Simulation summary

crystal  space group  system  theory  remark  volume [Å³/atom]  expt.
Al3GaTi2  R-3m, no. 166  -  PET-MAD-S 1.6 (machine-learned potential)  -  15.5  -
FeNi2Pd3  Cmmm, no. 65  -  SevenNet-0 (machine-learned potential)  -  13.5  -
carbon disulphide  Pna2_1, no. 33  pressurized to 1.5 GPa  r2SCAN+D3(BJ)  -  22.7  -
Cu2In2Te3S  C2  -  PET-OMat-S (machine-learned potential)  -  28.5  -
C2H3AuClN  P2_1/m, no. 11  pressurized to 1 GPa  HSE06+D3(BJ)  -  13.1  -
KMnF3  I4/mcm  -1.5% uniaxial strain along [001]  PET-OMat-S+D3(BJ) (machine-learned potential)  not the ground state  15.0  unstrained KMnF3 (Pm-3m): volume 14.65 Å³/atom (293 K, diffraction)
CuGa4MnSe8  R3m  +4.5% biaxial strain in the (0001) plane  SevenNet-0 (machine-learned potential)  -  23.2  -
Co5Fe  Cmmm, no. 65  -  HISS  -  12.0  -
ReSe4V  Cm, no. 8  pressurized to 2 GPa  rVV10  -  20.1  -
Sc4SiSe3  Cmmm  -  PET-OMat-S (machine-learned potential)  -  20.7  -
Hg2SSe3Zn2  P-42_1m, no. 113  -  DFT (LDA)  -  23.9  -
hcp ruthenium metal  -  -  DFT-r2SCAN  -  13.6  volume 13.55 Å³/atom (diffraction)
N5Nb2Ti3  P-6m2, no. 187  -  DFT-r2SCAN  -  10.3  -
Br2Ca3ClP  P4/mmm, no. 123  -  SevenNet-0+D3(BJ) (machine-learned potential)  -  27.6  -
Al4AsGaN4  I-4m2, no. 119  +1.5% strain applied along the [001] axis  PET-MAD-S 1.6 (machine-learned potential)  -  12.5  -
BeGe2N4Zn  Aem2, no. 39  -  DFT-HSE06  -  10.3  -
O3SnZr  Amm2, no. 38  -  DFT-HSE06  -  14.5  -
CoCu2Mo  P4/mmm, no. 123  -  EAM (force field)  -  12.6  -
Ga4Se3S  P63mc  -  HSE06+D3  -  23.8  -
Ga2Lu  P6/mmm, no. 191  -  r2SCAN+SOC  -  18.7  -
C5STi6  C2/m, no. 12  -  DFT-r2SCAN  -  11.0  -
Cu2Ge12LaSr  I4/mmm, no. 139  -0.5% biaxial strain parallel to (100)  PET-OMat-S (machine-learned potential)  -  20.9  -
FePSe  Immm  -  DFT-PBEsol  -  14.1  -
C23H11F5O2S2  P-1, no. 2  pressurized to 1.5 GPa  DFT (LDA)  -  9.1  C23H11F5O2S2 (P-1) at ambient pressure: volume 11.21 Å³/atom (293 K, diffraction)
Au2In2Sn3  I4/mmm, no. 139  +0.5% strain applied along the [010] axis  PET-OMat-S (machine-learned potential)  -  24.7  -
Ruddlesden–Popper K2O7SrTa2  -  -  DFT (LDA)  -  13.8  volume 14.42 Å³/atom (diffraction)
Ca2GeSb2  Cmc2_1, no. 36  -  DFT-r2SCAN  -  29.2  -
AgTi  Pm-3m, no. 221  -  MACE-MPA-0 (machine-learned potential)  -  17.8  AgTi (P4/mmm): volume 17.17 Å³/atom (diffraction)
Li5Sc4Zr  P4/mmm, no. 123  -  PET-OMAD-S (machine-learned potential)  -  19.8  -
C4H12Br6O4Ta2  P-1, no. 2  -1.5% biaxial strain parallel to (001)  SevenNet-l3i5+D3(BJ) (machine-learned potential)  doubtful: it relaxed to a cell whose proportions differ from the given one's by over 8%  14.2  unstrained C4H12Br6O4Ta2 (P-1): volume 14.38 Å³/atom (100 K, diffraction)
Al6CuRu2  C2/m, no. 12  ordered, space group Immm  r2SCAN+SOC  -  16.5  -
TlH2N  P21/m  +1.5% biaxial strain in the (001) plane  r2SCAN+rVV10  doubtful: a label or description may not fit the structure that was computed  13.5  -